ordered Al0.75Ga0.25Te0.375Se0.625 in Pm, monoclinic by MACE-MPA-0+D3(BJ) (machine-learned potential) => shear modulus (Hill average) 17.51 GPa, Young's modulus (Hill average) 44.02 GPa, highest zone-centre vibration of the computed cell 402.3 cm⁻¹, Poisson's ratio (Hill average) 0.257
ordered CoGe0.4Si0.6 in C2/m, monoclinic, (100) surface, 6.0 Å film by PBEsol => mean distance to the nearest neighbour 2.301 Å, distance between the film's outermost nuclei 4.931 Å, shortest distance between two atoms 2.172 Å
ordered Ta0.5Nb0.5C in C2/m, monoclinic by PBEsol => formation energy -0.66 eV per atom
Sn2GeSe6 in P-31m, sheet, 1 layer by HSE06@PBE => calculated smallest direct gap 1.455 eV
monoclinic NiWO4, (001) surface, 7.3 Å film by PBEsol+U (remark: not the ground state; doubtful: it includes the strain energy of another functional's geometry) => surface energy 1.54 J/m²
kesterite-type Cu2ZnSnS4 by PBE => lattice constant a 5.477 Å, lattice constant c 10.93 Å [measured: a = 5.424, c = 10.861 Å (kesterite)]
SnSSe in P6_3mc, hexagonal, nanosheet, 1 layer by PBEsol+D3(BJ) (remark: doubtful) => electron affinity 5.32 eV
scheelite LaNbO4, (001) surface, 8.6 Å film by HSE06@PBE => calculated smallest direct gap 5.993 eV [measured: bulk LaNbO4 (monoclinic fergusonite, C2/c): band gap 4.35 eV (powder, UV-vis diffuse reflectance)]
Sb6SSe2Te6 in Cm, monoclinic, neutral S_Se defect, 30-atom cell by HSE06@PBE => calculated widest gap near the Fermi level 0.878 eV, calculated gap between filled and empty levels 0.878 eV
ordered Sc0.25In0.5Ga0.25N in R-3m, rhombohedral, (11-20) surface, 6.4 Å film by PBEsol => mean distance to the nearest neighbour 2.057 Å, distance between the film's outermost nuclei 4.922 Å, shortest distance between two atoms 1.916 Å
ordered Ge0.25Si0.75 in P2/m, monoclinic, (001) surface, 20.1 Å film, hydrogen-capped by PBE0@PBE => electron affinity 3.20 eV
ZrNbC2 in R-3m, rhombohedral by MACE-MPA-0 (machine-learned potential) => volume 12.2 Å³ per atom